Relaxed structures from a DFT study of interstitial Ag in ZrSiO4 (I41/amd)

They can include metastable forms and reference structures, such as a clean host or a free molecule. Learned potentials proposed many of the starting structures, and made any amorphous part.

A periodic cell (AgO64Si16Zr16, net moment 1 μB), relaxed in HSE06 with forces of up to 0.12 eV/Å left:
97
Lattice="6.6226 -6.6226 5.988 6.6226 6.6226 5.988 -6.6226 -6.6226 5.988" pbc="T T T"
O 1.181 -1.833 2.697
O -1.25 -1.701 2.69
Si -0.02 -1.69 3.756
Zr 3.353 1.692 3.756
O 3.28 -0.424 4.133
O 3.314 -2.871 4.2
O -0.007 -0.435 4.796
O -0.027 -2.872 4.867
Zr 0.033 -4.958 5.237
Si 3.296 -1.62 5.236
O 4.501 -4.918 5.621
O -2.027 -4.827 5.593
O 2.092 -4.966 5.666
O -4.444 -4.787 5.693
O 4.518 1.641 5.668
O 2.091 1.664 5.652
O 2.084 -1.626 6.32
O 4.519 -1.607 6.308
Si 3.312 -4.952 6.732
Si -3.145 -4.765 6.733
Zr -0.009 -1.644 6.748
Zr 6.623 -1.631 6.733
Si 3.297 1.659 6.74
Zr 6.523 4.843 6.741
Ag -4.855 -6.596 7.042
O 6.593 2.806 7.138
O 0.007 -6.161 7.164
O 6.281 -6.097 7.179
O -0.008 -3.73 7.184
O 6.609 -3.704 7.152
O 6.648 0.416 7.159
O 3.322 -6.16 7.813
O -2.938 -5.977 7.826
O 3.316 -3.729 7.784
O -3.255 -3.615 7.841
O 3.291 0.452 7.83
O 3.297 2.878 7.813
Zr 3.297 -8.261 8.242
Si 0.008 -4.95 8.246
Zr 3.31 -1.644 8.229
Si 6.624 1.62 8.237
Zr -3.255 -8.371 8.25
Si 6.541 -4.892 8.251
O 5.406 -1.623 8.649
O -1.181 -8.264 8.652
O 1.231 -8.26 8.664
O 1.218 -1.665 8.679
O -1.216 -1.586 8.664
O 7.836 -1.639 8.667
O 7.829 -4.97 9.254
O 1.233 -4.949 9.309
O 5.403 1.631 9.292
O 7.837 1.655 9.315
O -1.176 -4.924 9.362
O 5.389 -4.872 9.372
Si 0.017 -8.259 9.732
Zr 3.306 -4.959 9.731
Si -0.006 -1.629 9.747
Si 6.614 -1.643 9.736
Zr 3.321 1.678 9.726
Zr 9.927 1.671 9.733
O 3.301 -9.467 10.143
O 3.317 -7.041 10.149
O 3.418 -2.876 10.071
O 9.913 -2.852 10.175
O 3.263 -0.436 10.215
O 9.918 -0.414 10.171
O -0.009 -9.477 10.802
O 0.008 -7.046 10.803
O -0.099 -2.872 10.792
O 6.627 -2.861 10.812
O 0.025 -0.419 10.837
O 6.605 -0.428 10.813
Zr -0.061 -11.54 11.211
Si 3.308 -8.254 11.228
Zr 0.008 -4.965 11.226
Zr 6.622 -4.96 11.236
Si 3.318 -1.731 11.21
Si 9.891 -1.636 11.239
O 2.103 -4.965 11.641
O 4.535 -4.964 11.671
O 2.085 -2.083 12.189
O 2.089 -8.249 12.299
O 4.526 -8.245 12.301
O 4.521 -1.66 12.303
O 8.679 -1.626 12.31
O 11.091 -1.643 12.322
Si 3.31 -4.968 12.724
Zr 6.611 -1.639 12.731
O 6.643 -6.17 13.148
O 6.633 -3.74 13.156
O 3.29 -6.178 13.801
O 3.35 -3.797 13.844
Zr 3.306 -8.213 14.244
Si 6.637 -4.957 14.228
O 5.415 -4.966 15.304
O 7.836 -4.953 15.328

A periodic cell (AgO64Si16Zr16, charge -1), relaxed in HSE06 with forces of up to 0.14 eV/Å left:
97
Lattice="6.6226 -6.6226 5.988 6.6226 6.6226 5.988 -6.6226 -6.6226 5.988" pbc="T T T"
O 1.241 -1.798 2.668
O -1.206 -1.664 2.667
Si 0.028 -1.686 3.737
Zr 3.277 1.695 3.756
O 3.237 -2.795 4.101
O 3.289 -0.402 4.147
O 0.032 -2.887 4.834
O 0.044 -0.461 4.8
Si 3.309 -1.625 5.227
Zr 0.168 -4.974 5.283
O 4.474 -4.51 5.383
O -4.339 -4.808 5.633
O 2.247 -5.073 5.712
O -1.921 -4.901 5.654
O 2.118 1.665 5.664
O 4.537 1.665 5.667
O 2.118 -1.669 6.331
O 4.543 -1.627 6.281
Si -3.115 -4.851 6.715
Zr 0.023 -1.652 6.735
Zr 6.642 -1.669 6.741
Zr 6.473 4.832 6.712
Si 3.632 -5.047 6.765
Si 3.324 1.651 6.751
Ag -5.255 -6.388 7.138
O 5.264 -5.71 7.061
O 6.633 2.82 7.149
O 0.028 -6.191 7.197
O 0.079 -3.747 7.181
O 6.619 -3.67 7.191
O 6.663 0.417 7.159
O -3.125 -6.124 7.778
O 3.44 -3.779 7.826
O -3.212 -3.699 7.84
O 3.331 0.424 7.811
O 3.312 2.869 7.823
O 3.098 -6.198 7.898
Zr -3.273 -8.331 8.246
Si 6.448 -5.014 8.156
Zr 3.335 -1.691 8.226
Si 6.643 1.617 8.246
Zr 3.279 -8.238 8.269
Si 0.02 -4.962 8.256
O -1.198 -1.647 8.638
O -1.213 -8.303 8.679
O 1.214 -8.298 8.659
O 1.236 -1.645 8.697
O 5.418 -1.622 8.659
O 7.86 -1.627 8.685
O -1.213 -4.956 9.318
O 7.785 -4.857 9.343
O 5.427 1.639 9.292
O 7.862 1.652 9.321
O 1.202 -4.925 9.363
O 5.401 -4.944 9.424
Si 0.014 -8.282 9.739
Zr 3.304 -4.975 9.733
Si -0.008 -1.64 9.741
Si 6.63 -1.638 9.741
Zr 3.353 1.673 9.73
Zr 9.951 1.696 9.724
O 3.352 -9.465 10.136
O 3.339 -2.87 10.136
O 3.309 -7.053 10.192
O 9.919 -2.853 10.158
O 3.335 -0.428 10.186
O 9.985 -0.425 10.168
O 0.057 -9.479 10.815
O 0.015 -7.054 10.793
O -0.054 -2.881 10.799
O 6.601 -2.839 10.83
O -0.095 -0.452 10.846
O 6.637 -0.422 10.82
Si 3.332 -8.28 11.243
Zr 0.003 -4.992 11.219
Zr 6.641 -4.954 11.2
Si 3.339 -1.672 11.22
Si 9.884 -1.644 11.228
Zr -0.129 -11.544 11.261
O 4.543 -4.977 11.677
O 2.099 -4.947 11.662
O 2.121 -8.285 12.323
O 4.558 -8.278 12.303
O 2.112 -1.745 12.286
O 4.539 -1.672 12.314
O 8.673 -1.652 12.292
O 11.07 -1.699 12.331
Si 3.323 -4.976 12.724
Zr 6.624 -1.664 12.732
O 6.692 -6.2 13.127
O 6.662 -3.756 13.151
O 3.3 -6.194 13.788
O 3.338 -3.758 13.801
Zr 3.327 -8.245 14.233
Si 6.677 -4.989 14.214
O 5.419 -5.019 15.225
O 7.863 -4.991 15.32

A periodic cell (AgO64Si16Zr16, charge -2, net moment 1 μB), relaxed in HSE06 with forces of up to 0.11 eV/Å left:
97
Lattice="6.6226 -6.6226 5.988 6.6226 6.6226 5.988 -6.6226 -6.6226 5.988" pbc="T T T"
Ag 1.891 0.19 1.722
O -1.224 -1.664 2.684
O 1.234 -1.797 2.751
Zr 3.408 1.689 3.677
Si -0.018 -1.682 3.763
O 3.379 -0.449 4.101
O 3.377 -2.881 4.172
O -0.02 -0.432 4.798
O -0.045 -2.877 4.855
Zr -0.003 -4.976 5.245
Si 3.315 -1.631 5.215
O -2.1 -4.957 5.547
O 2.099 -4.928 5.613
O 4.509 -4.944 5.638
O -4.482 -4.821 5.612
O 2.065 1.634 5.644
O 4.514 1.581 5.739
O 2.072 -1.644 6.263
O 4.505 -1.623 6.32
Si 3.288 -4.959 6.71
Zr -0.026 -1.689 6.746
Zr 6.61 -1.609 6.708
Si 3.258 1.632 6.743
Zr 6.622 4.935 6.737
Si -3.152 -5.021 6.813
O 0.2 -6.194 7.081
O 6.532 -3.652 7.147
O 6.365 -6.044 7.186
O -0.143 -3.777 7.15
O 6.643 0.411 7.181
O 6.626 2.826 7.155
O 3.273 -6.177 7.781
O -3.318 -3.67 7.772
O 3.237 -3.739 7.773
O 3.233 0.426 7.838
O 3.278 2.866 7.804
O -1.971 -5.705 7.906
Zr -3.189 -8.427 8.231
Zr 3.332 -8.285 8.212
Si -0.335 -5.042 8.214
Zr 3.292 -1.649 8.229
Si 6.619 1.637 8.238
Si 6.426 -4.817 8.261
O -1.145 -8.31 8.625
O 1.199 -1.669 8.625
O 7.819 -1.658 8.636
O 1.265 -8.274 8.666
O -1.227 -1.618 8.688
O 5.38 -1.633 8.654
O 1.062 -5.056 9.252
O 5.24 -4.87 9.336
O 7.657 -4.817 9.341
O 5.393 1.636 9.284
O 7.835 1.66 9.314
O -1.181 -4.522 9.592
Si 0.046 -8.259 9.724
Zr 3.139 -4.976 9.683
Si 6.607 -1.651 9.713
Si 0.013 -1.615 9.741
Zr 9.932 1.633 9.738
Zr 3.287 1.668 9.761
O 3.344 -9.463 10.122
O 3.306 -7.043 10.136
O 3.337 -2.892 10.092
O 9.875 -2.854 10.14
O 3.253 -0.475 10.185
O 9.906 -0.431 10.157
O 0.003 -9.471 10.793
O -0.046 -7.037 10.782
O 0.088 -2.793 10.842
O 6.59 -2.841 10.814
O 0.055 -0.37 10.787
O 6.632 -0.427 10.767
Zr 0.027 -11.547 11.219
Si 3.308 -8.262 11.21
Zr -0.024 -4.898 11.245
Zr 6.58 -4.949 11.229
Si 3.319 -1.725 11.227
Si 9.914 -1.655 11.221
O 2.079 -4.988 11.626
O 4.511 -4.982 11.674
O 2.075 -8.251 12.262
O 4.515 -8.244 12.298
O 2.169 -1.996 12.304
O 4.561 -1.653 12.289
O 8.701 -1.677 12.291
O 11.109 -1.635 12.293
Si 3.288 -5.012 12.711
Zr 6.655 -1.613 12.7
O 6.616 -3.752 13.134
O 6.604 -6.198 13.151
O 3.264 -6.22 13.791
O 3.325 -3.831 13.832
Zr 3.292 -8.294 14.215
Si 6.609 -4.967 14.208
O 5.398 -4.962 15.292
O 7.821 -4.939 15.284

A periodic cell (AgO64Si16Zr16, charge -3), relaxed in HSE06:
97
Lattice="6.6226 -6.6226 5.988 6.6226 6.6226 5.988 -6.6226 -6.6226 5.988" pbc="T T T"
O 1.225 -1.818 2.68
O -1.208 -1.649 2.669
Si 0.015 -1.694 3.747
Zr 3.313 1.691 3.678
O 3.261 -2.798 4.098
O 3.336 -0.407 4.117
O 0.008 -2.893 4.845
O 0.028 -0.471 4.805
Si 3.307 -1.623 5.211
Zr 0.133 -4.995 5.295
O 4.523 -4.545 5.386
O -2.005 -4.964 5.56
O -4.37 -4.765 5.571
O 2.269 -5.049 5.678
O 2.091 1.634 5.658
O 4.529 1.601 5.745
O 2.099 -1.677 6.302
O 4.522 -1.631 6.288
Si 3.649 -5.064 6.731
Zr -0.004 -1.694 6.746
Zr 6.628 -1.657 6.729
Zr 6.549 4.929 6.74
Si -3.104 -5.018 6.793
Si 3.281 1.623 6.757
O 0.193 -6.22 7.113
O 5.323 -5.776 7.051
O -0.109 -3.799 7.169
O 6.594 -3.683 7.183
O 6.674 0.418 7.177
O 6.625 2.855 7.163
Ag -4.966 -6.323 7.485
O 3.421 -3.8 7.8
O -3.283 -3.683 7.784
O 3.271 0.395 7.823
O 3.283 2.855 7.82
O 3.119 -6.221 7.854
O -2.008 -5.772 7.916
Zr -3.237 -8.32 8.227
Zr 3.296 -8.265 8.246
Si -0.339 -5.063 8.237
Si 6.416 -5.018 8.175
Zr 3.315 -1.695 8.223
Si 6.641 1.639 8.243
O 5.396 -1.637 8.649
O -1.17 -8.338 8.651
O 1.242 -8.305 8.669
O 1.212 -1.677 8.666
O -1.211 -1.631 8.681
O 7.836 -1.646 8.662
O 1.041 -5.048 9.289
O 5.417 1.637 9.276
O 7.855 1.669 9.328
O 5.317 -4.963 9.407
O 7.68 -4.765 9.396
O -1.21 -4.539 9.585
Si 0.032 -8.281 9.736
Zr 3.178 -4.995 9.675
Si 6.612 -1.652 9.724
Zr 9.961 1.693 9.727
Si 0.005 -1.622 9.758
Zr 3.335 1.67 9.764
O 3.379 -9.446 10.118
O 3.303 -2.893 10.123
O 9.868 -2.851 10.139
O 3.293 -7.049 10.177
O 3.284 -0.471 10.164
O 9.979 -0.432 10.169
O 0.065 -9.473 10.818
O -0.046 -7.053 10.787
O 6.556 -2.823 10.838
O 6.642 -0.426 10.779
O 0.052 -2.796 10.871
O -0.025 -0.405 10.851
Si 3.322 -8.275 11.232
Zr 6.599 -4.953 11.193
Zr -0.025 -4.928 11.228
Si 3.296 -1.695 11.222
Si 9.902 -1.659 11.22
Zr 0.002 -11.553 11.289
O 2.079 -4.955 11.629
O 4.517 -4.986 11.681
O 2.098 -8.268 12.293
O 4.538 -8.26 12.307
O 2.087 -1.818 12.289
O 8.692 -1.683 12.288
O 11.104 -1.715 12.305
O 4.52 -1.65 12.298
Si 3.293 -4.985 12.713
Zr 6.637 -1.642 12.711
O 6.664 -6.227 13.132
O 6.653 -3.767 13.134
O 3.26 -6.207 13.779
O 3.308 -3.769 13.793
Zr 3.307 -8.281 14.226
Si 6.653 -4.998 14.198
O 5.404 -5.02 15.208
O 7.844 -4.987 15.297

A periodic cell (AgO64Si16Zr16, charge -4, net moment 1 μB), relaxed in HSE06:
97
Lattice="6.6226 -6.6226 5.988 6.6226 6.6226 5.988 -6.6226 -6.6226 5.988" pbc="T T T"
Ag 1.647 0.264 1.495
O 1.201 -1.923 2.714
O -1.229 -1.674 2.683
Zr 3.287 1.67 3.627
Si -0.002 -1.735 3.755
O 3.255 -2.82 4.106
O 3.305 -0.413 4.118
O 0.025 -0.5 4.803
O -0.03 -2.922 4.868
Si 3.291 -1.633 5.2
Zr 0.119 -5.019 5.302
O 4.52 -4.571 5.373
O -2.023 -4.999 5.561
O -4.378 -4.77 5.557
O 2.262 -5.067 5.68
O 2.09 1.62 5.653
O 4.547 1.574 5.781
O 2.085 -1.699 6.298
O 4.506 -1.635 6.281
Si 3.649 -5.084 6.721
Zr -0.015 -1.714 6.748
Zr 6.619 -1.67 6.72
Si -3.133 -5.032 6.799
Si 3.277 1.604 6.753
Zr 6.561 4.89 6.756
O 0.185 -6.24 7.114
O 5.31 -5.782 7.051
O -0.122 -3.819 7.175
O 6.541 -3.66 7.203
O 6.678 0.384 7.185
O 6.65 2.808 7.162
O 3.11 -6.24 7.847
O 3.416 -3.82 7.786
O -3.247 -3.661 7.758
O 3.249 0.376 7.823
O 3.268 2.834 7.821
O -2.015 -5.783 7.911
Zr -3.266 -8.356 8.203
Zr 3.294 -8.287 8.237
Si -0.354 -5.084 8.24
Si 6.427 -5.03 8.163
Zr 3.309 -1.715 8.213
Si 6.642 1.607 8.247
O -1.166 -8.346 8.639
O 1.243 -8.329 8.671
O 1.209 -1.7 8.664
O 7.827 -1.668 8.665
O -1.212 -1.636 8.68
O 5.383 -1.634 8.651
O 1.033 -5.066 9.28
O 5.407 1.616 9.268
O 7.842 1.627 9.347
O 5.317 -4.998 9.4
O 7.67 -4.765 9.407
O -1.226 -4.57 9.589
Si 0.025 -8.302 9.731
Zr 3.176 -5.02 9.66
Si 6.6 -1.671 9.722
Zr 9.955 1.681 9.72
Si 0.003 -1.633 9.761
Zr 3.322 1.646 9.764
O 3.377 -9.469 10.118
O 3.327 -2.923 10.092
O 9.864 -2.869 10.134
O 3.286 -7.07 10.169
O 3.269 -0.501 10.159
O 9.968 -0.449 10.169
O 0.053 -9.492 10.815
O -0.051 -7.071 10.78
O 6.539 -2.844 10.833
O -0.011 -0.412 10.843
O 6.632 -0.447 10.78
O 0.038 -2.82 10.855
Si 3.317 -8.294 11.227
Zr 6.595 -4.976 11.187
Zr -0.037 -4.942 11.229
Si 3.296 -1.737 11.206
Si 9.893 -1.679 11.218
Zr 0.008 -11.575 11.333
O 2.075 -4.996 11.603
O 4.511 -5.007 11.682
O 2.094 -1.929 12.246
O 2.09 -8.29 12.284
O 4.535 -8.257 12.298
O 4.524 -1.674 12.278
O 8.675 -1.707 12.279
O 11.083 -1.722 12.311
Si 3.275 -5.017 12.703
Zr 6.623 -1.664 12.713
O 6.669 -6.247 13.127
O 6.65 -3.788 13.128
O 3.239 -6.24 13.765
O 3.268 -3.815 13.788
Zr 3.299 -8.293 14.227
Si 6.641 -5.019 14.196
O 5.37 -5.047 15.168
O 7.829 -5.002 15.296

A periodic cell (AgO64Si16Zr16, charge -5), relaxed in HSE06 with forces of up to 0.11 eV/Å left:
97
Lattice="6.6226 -6.6226 5.988 6.6226 6.6226 5.988 -6.6226 -6.6226 5.988" pbc="T T T"
Ag 1.644 0.286 1.495
O -1.223 -1.669 2.688
O 1.194 -2.101 2.764
Zr 3.25 1.661 3.538
Si 0.001 -1.766 3.763
O 3.28 -2.821 4.12
O 3.303 -0.402 4.122
O 0.059 -0.51 4.789
O -0.076 -2.928 4.903
Si 3.294 -1.624 5.198
Zr 0.115 -5.022 5.316
O 4.529 -4.602 5.355
O -4.364 -4.744 5.542
O -2.028 -5.008 5.552
O 2.108 1.626 5.64
O 2.258 -5.056 5.688
O 4.605 1.571 5.872
O 2.084 -1.704 6.294
O 4.5 -1.613 6.29
Si 3.654 -5.084 6.712
Zr 6.621 -1.654 6.715
Si -3.146 -4.997 6.794
Zr -0.014 -1.71 6.755
Si 3.283 1.606 6.752
Zr 6.613 4.877 6.785
O 0.181 -6.241 7.124
O 5.307 -5.766 7.064
O -0.129 -3.818 7.191
O 6.468 -3.597 7.245
O 6.71 0.378 7.197
O 6.683 2.793 7.162
O -3.175 -3.593 7.711
O 3.108 -6.241 7.837
O 3.421 -3.818 7.775
O 3.221 0.378 7.829
O 3.248 2.836 7.827
O -2.02 -5.765 7.891
Zr -3.325 -8.362 8.194
Zr 3.299 -8.289 8.231
Si 6.432 -5.009 8.156
Zr 3.311 -1.71 8.208
Si -0.365 -5.085 8.25
Si 6.651 1.602 8.254
O -1.172 -8.335 8.632
O 1.241 -8.334 8.676
O 1.213 -1.698 8.669
O 7.826 -1.67 8.672
O -1.202 -1.612 8.681
O 5.375 -1.591 8.666
O 1.033 -5.057 9.274
O 5.399 1.618 9.254
O 5.323 -5.01 9.408
O 7.663 -4.752 9.404
O 7.833 1.606 9.373
Zr 3.176 -5.022 9.646
O -1.243 -4.605 9.606
Si 0.014 -8.305 9.73
Si 6.598 -1.665 9.726
Zr 9.955 1.687 9.712
Si 0.008 -1.621 9.771
Zr 3.312 1.645 9.754
O 3.396 -9.462 10.118
O 3.357 -2.928 10.068
O 9.876 -2.871 10.126
O 3.283 -7.068 10.157
O 3.255 -0.508 10.166
O 9.968 -0.448 10.176
O 0.041 -9.489 10.822
O -0.05 -7.066 10.774
O 0.029 -2.822 10.844
O 6.533 -2.846 10.829
O 0 -0.401 10.849
O 6.633 -0.449 10.794
Si 3.324 -8.284 11.225
Zr 6.605 -4.982 11.189
Zr -0.041 -4.938 11.234
Si 3.301 -1.757 11.199
Si 9.904 -1.688 11.219
Zr 0.034 -11.574 11.414
O 2.083 -5.009 11.578
O 4.519 -5.009 11.694
O 2.099 -2.029 12.208
O 2.094 -8.292 12.275
O 4.546 -8.205 12.286
O 4.522 -1.675 12.274
O 8.678 -1.712 12.275
O 11.091 -1.719 12.318
Si 3.267 -5.019 12.696
Zr 6.617 -1.668 12.72
O 6.693 -6.244 13.115
O 6.666 -3.787 13.121
O 3.206 -6.244 13.754
O 3.228 -3.825 13.781
Zr 3.303 -8.274 14.233
Si 6.631 -5.018 14.194
O 5.31 -5.055 15.077
O 7.807 -4.998 15.304

A periodic cell (AgO64Si16Zr16, charge +3), relaxed in DD-RSH-CAM:
97
Lattice="6.6226 -6.6226 5.988 6.6226 6.6226 5.988 -6.6226 -6.6226 5.988" pbc="T T T"
O 1.242 -1.787 2.598
O -1.192 -1.887 2.761
Zr 3.353 1.648 3.728
Si 0.181 -1.865 3.765
O 3.301 -0.463 4.141
O 3.305 -2.882 4.155
O -0.007 -0.463 4.597
O 0.131 -2.939 4.898
Zr 0.02 -5.032 5.25
Si 3.31 -1.667 5.225
O -2.094 -4.973 5.65
O -4.524 -5.012 5.652
O 2.128 -5.032 5.665
O 4.569 -4.952 5.676
O 2.113 1.626 5.665
O 4.529 1.632 5.655
O 4.519 -1.673 6.302
O 2.087 -1.628 6.294
Zr 6.695 4.869 6.636
Si -3.305 -4.978 6.725
Si 3.34 -4.966 6.722
Zr 6.64 -1.612 6.702
Si 3.326 1.605 6.727
Zr 0.006 -1.714 6.806
O 6.753 -3.696 7.054
O 6.627 0.448 7.145
O 6.611 2.851 7.142
O -0.003 -6.197 7.152
O -0.002 -3.78 7.183
O 6.638 -6.165 7.305
O -3.316 -6.183 7.807
O 3.399 -6.197 7.824
O -3.31 -3.763 7.796
O 3.253 -3.772 7.814
O 3.339 0.42 7.81
O 3.299 2.817 7.798
Zr 3.131 -8.439 8.179
Zr -3.271 -8.293 8.219
Si -0.03 -4.994 8.228
Si 6.813 -4.789 8.17
Zr 3.332 -1.644 8.198
Si 6.636 1.642 8.233
O -1.217 -8.276 8.625
O 1.17 -8.269 8.621
O -1.191 -1.656 8.648
O 5.429 -1.686 8.629
O 7.847 -1.661 8.646
O 1.217 -1.654 8.651
Ag 5.264 -6.631 8.981
O 5.444 -4.755 9.192
O -1.214 -4.991 9.316
O 1.174 -5.001 9.315
O 7.87 -4.859 9.345
O 7.849 1.645 9.297
O 5.433 1.667 9.311
Si -0.033 -8.275 9.712
Si 6.633 -1.658 9.706
Si 0.011 -1.65 9.726
Zr 3.335 1.622 9.742
Zr 9.943 1.639 9.709
Zr 3.132 -4.833 9.771
O 3.249 -9.501 10.128
O 3.342 -7.075 10.123
O 3.301 -2.841 10.14
O 3.34 -0.443 10.127
O 9.976 -2.876 10.153
O 9.968 -0.457 10.151
O -0.004 -9.489 10.756
O -0.006 -7.071 10.788
O 0.023 -2.878 10.79
O 6.612 -2.867 10.797
O 0.008 -0.464 10.833
O 6.626 -0.466 10.796
Zr 0.017 -11.558 11.139
Si 3.323 -8.301 11.217
Zr -0.032 -4.999 11.238
Si 9.97 -1.666 11.224
Si 3.327 -1.628 11.21
Zr 6.695 -4.878 11.296
O 4.528 -4.977 11.577
O 2.101 -4.943 11.65
O 4.564 -8.309 12.255
O 2.12 -8.248 12.286
O 4.529 -1.655 12.282
O 8.724 -1.695 12.282
O 11.151 -1.67 12.349
O 2.114 -1.648 12.27
Si 3.348 -4.979 12.705
Zr 6.59 -1.645 12.693
O 6.631 -6.184 13.083
O 6.646 -3.769 13.135
O 3.343 -6.189 13.776
O 3.359 -3.768 13.775
Zr 3.314 -8.285 14.215
Si 6.635 -5.001 14.197
O 5.434 -4.995 15.276
O 7.842 -4.997 15.271

A periodic cell (AgO64Si16Zr16, charge +2, net moment 1 μB), relaxed in DD-RSH-CAM with forces of up to 0.20 eV/Å left:
97
Lattice="6.6226 -6.6226 5.988 6.6226 6.6226 5.988 -6.6226 -6.6226 5.988" pbc="T T T"
O 1.256 -1.756 2.616
O -1.15 -1.986 2.725
Zr 3.347 1.647 3.731
Si 0.155 -1.858 3.763
O 3.317 -0.46 4.146
O 3.315 -2.881 4.153
O 0.023 -0.513 4.694
O 0.142 -2.957 4.891
Zr 0.019 -5.026 5.248
Si 3.32 -1.667 5.224
O -4.511 -5.005 5.644
O -2.09 -4.973 5.648
O 2.117 -5.012 5.646
O 4.554 -4.955 5.682
O 2.112 1.625 5.659
O 4.529 1.635 5.658
O 4.53 -1.672 6.3
O 2.109 -1.638 6.303
Si -3.3 -4.977 6.723
Si 3.316 -4.967 6.721
Zr 6.638 -1.621 6.704
Si 3.321 1.608 6.724
Zr 6.678 4.886 6.67
Zr 0.015 -1.694 6.766
O 6.763 -3.687 7.06
O 6.627 0.442 7.14
O 6.639 2.836 7.124
O 0.005 -6.195 7.157
O 6.649 -6.13 7.244
O -0.005 -3.774 7.177
O -3.305 -6.184 7.803
O 3.309 -6.187 7.811
O -3.305 -3.765 7.796
O 3.252 -3.764 7.807
O 3.337 0.42 7.806
O 3.29 2.818 7.796
Zr 3.161 -8.423 8.184
Zr -3.276 -8.291 8.22
Si -0.025 -4.984 8.226
Si 6.777 -4.792 8.183
Zr 3.329 -1.649 8.2
Si 6.637 1.639 8.227
O -1.214 -8.277 8.627
O 1.176 -8.291 8.619
O -1.193 -1.652 8.641
O 5.43 -1.678 8.636
O 1.216 -1.648 8.649
O 7.851 -1.66 8.651
Ag 5.215 -6.633 8.982
O 5.475 -4.657 9.227
O -1.214 -4.99 9.311
O 1.176 -4.977 9.318
O 7.879 -4.892 9.329
O 7.852 1.639 9.287
O 5.432 1.656 9.302
Si -0.025 -8.282 9.712
Si 0.009 -1.651 9.723
Si 6.637 -1.66 9.711
Zr 3.33 1.627 9.736
Zr 9.945 1.643 9.717
Zr 3.16 -4.844 9.753
O 3.253 -9.504 10.131
O 3.285 -7.082 10.13
O 3.291 -2.839 10.142
O 3.337 -0.442 10.131
O 9.979 -2.875 10.153
O 9.965 -0.455 10.151
O -0.004 -9.493 10.761
O 0.005 -7.073 10.782
O 0.013 -2.872 10.794
O 6.64 -2.857 10.814
O 0.004 -0.463 10.828
O 6.626 -0.464 10.797
Zr 0.016 -11.574 11.175
Si 3.31 -8.3 11.217
Zr -0.023 -4.99 11.23
Si 9.968 -1.664 11.224
Si 3.321 -1.629 11.214
Zr 6.681 -4.903 11.265
O 4.525 -4.985 11.578
O 2.105 -4.945 11.643
O 2.116 -8.262 12.298
O 4.551 -8.309 12.254
O 4.529 -1.657 12.281
O 8.729 -1.696 12.284
O 11.149 -1.662 12.346
O 2.112 -1.646 12.278
Si 3.345 -4.98 12.702
Zr 6.602 -1.653 12.696
O 6.627 -6.182 13.094
O 6.635 -3.773 13.131
O 3.34 -6.189 13.775
O 3.359 -3.771 13.774
Zr 3.32 -8.288 14.215
Si 6.632 -4.995 14.202
O 5.431 -4.994 15.282
O 7.84 -4.998 15.276

A periodic cell (AgO64Si16Zr16, charge +1), relaxed in DD-RSH-CAM with forces of up to 0.12 eV/Å left:
97
Lattice="6.6226 -6.6226 5.988 6.6226 6.6226 5.988 -6.6226 -6.6226 5.988" pbc="T T T"
Ag 1.593 0.061 2.228
O -1.21 -1.683 2.643
O 1.199 -1.964 2.716
Si -0.035 -1.735 3.754
Zr 3.406 1.72 3.779
O 3.319 -0.452 4.13
O 3.387 -2.877 4.167
O 0.03 -0.451 4.743
O -0.075 -2.884 4.871
Zr 0.002 -4.97 5.237
Si 3.317 -1.648 5.231
O 4.492 -4.961 5.633
O -2.083 -4.893 5.603
O 2.116 1.654 5.622
O -4.517 -4.998 5.732
O 2.09 -4.967 5.656
O 4.52 1.661 5.661
O 2.097 -1.67 6.292
O 4.519 -1.617 6.311
Si 3.299 -4.964 6.732
Si -3.232 -4.931 6.721
Zr -0.001 -1.658 6.741
Zr 6.619 -1.614 6.721
Si 3.297 1.652 6.734
Zr 6.554 4.867 6.694
O 6.52 -3.662 7.112
O 6.59 2.834 7.117
O -0.014 -6.176 7.163
O 6.38 -6.051 7.165
O 0 -3.755 7.177
O 6.633 0.447 7.152
O -3 -6.162 7.762
O 3.303 -6.174 7.807
O -3.285 -3.756 7.831
O 3.304 -3.751 7.8
O 3.297 0.447 7.81
O 3.297 2.864 7.803
Zr -3.157 -8.435 8.233
Zr 3.306 -8.275 8.242
Si 0.004 -4.967 8.234
Si 6.442 -4.787 8.232
Zr 3.31 -1.655 8.232
Si 6.621 1.65 8.229
O -1.156 -8.316 8.643
O 1.238 -8.264 8.644
O -1.21 -1.643 8.661
O 1.207 -1.643 8.654
O 5.405 -1.649 8.663
O 7.828 -1.649 8.657
O 1.207 -4.978 9.312
O -1.18 -4.936 9.347
O 7.708 -4.734 9.297
O 5.409 1.654 9.286
O 7.831 1.669 9.301
O 5.317 -4.863 9.354
Si 0.048 -8.285 9.727
Zr 3.269 -4.964 9.744
Si 0.001 -1.643 9.73
Si 6.618 -1.645 9.731
Zr 9.931 1.629 9.744
Zr 3.313 1.654 9.723
O 3.301 -9.487 10.147
O 3.312 -7.07 10.149
O 3.273 -2.865 10.152
O 9.948 -2.858 10.156
O 3.323 -0.443 10.172
O 9.928 -0.447 10.155
O 0.029 -9.489 10.789
O 0.008 -7.067 10.788
O -0.009 -2.867 10.802
O 6.616 -2.839 10.83
O 0 -0.462 10.842
O 6.622 -0.436 10.807
Zr -0.025 -11.571 11.214
Si 3.312 -8.279 11.225
Zr 0.017 -4.986 11.226
Zr 6.604 -4.944 11.238
Si 3.303 -1.663 11.233
Si 9.924 -1.648 11.226
O 2.099 -4.976 11.663
O 4.521 -4.999 11.664
O 2.102 -8.28 12.301
O 4.519 -8.269 12.304
O 2.105 -1.668 12.332
O 4.531 -1.731 12.297
O 8.723 -1.65 12.297
O 11.133 -1.672 12.295
Si 3.317 -5.016 12.725
Zr 6.647 -1.655 12.706
O 6.636 -6.178 13.129
O 6.64 -3.767 13.145
O 3.295 -6.207 13.807
O 3.349 -3.812 13.808
Zr 3.306 -8.274 14.21
Si 6.634 -4.98 14.22
O 5.421 -4.985 15.295
O 7.832 -4.98 15.311
